DFT results

We ran PBE on cubic SnPb in Fm-3m, no. 225 (remark: doubtful) and found that its mean Fermi speed is 14.26 10⁵ m/s. When AgInP2C2 in P-3m1 (at 3 GPa) is calculated with PW91, the electronic density of states near the Fermi level (within about 0.2 eV) is 0.201 states/eV per atom. We ran vdW-DF2 on monoclinic ordered In0.5Al1.5O3 in C2/m, no. 12 and found that its harmonic average of the effective mass of holes over crystal directions is 1.183 mₑ. When Sn2GeSi in Pmm2 is calculated with PBE+SOC (remark: doubtful), the electronic density of states near the Fermi level (within about 0.2 eV) is 0.063 states/eV per atom. We ran GFN1-xTB (tight binding) on monoclinic IrNi7Si8 in Cm, no. 8 (remark: doubtful: it relaxed to a cell whose proportions differ from the given one's by over 8%) and found that its volume per atom is 14.0 Å³ per atom. We ran PBEsol on scheelite-type ZrSiO4 (biaxial ε_∥ = -2%, (100) plane) (remark: without LO-TO splitting) and found that its highest Γ-point phonon frequency is 904 1/cm. In experiments on unstrained ZrSiO4 (I41/a), the highest zone-centre phonon is 887 cm⁻¹ (298 K, Raman). We ran PBEsol on GeSnO4 in Pmn21 and found that its CBM effective mass is 0.19 mₑ. We ran SevenNet-0 (machine-learned potential) on Ge3HfTi2O9 in P4mm and found that its lowest optical-branch frequency at the BZ center (negative for an imaginary mode) is -168.1 1/cm.